[PBE0] zirconium dodecaboride (space group Fm3̄m, #225): C33 = 438 GPa, C44 = 271 GPa, C66 = 271 GPa [expt.: C44 = 265 GPa (low-temperature measurement)]
[optB86b-vdW] Rb₂Zn₃(SeO₃)₄ (space group P2₁/c, #14): calculated electronic band gap = 4.1 eV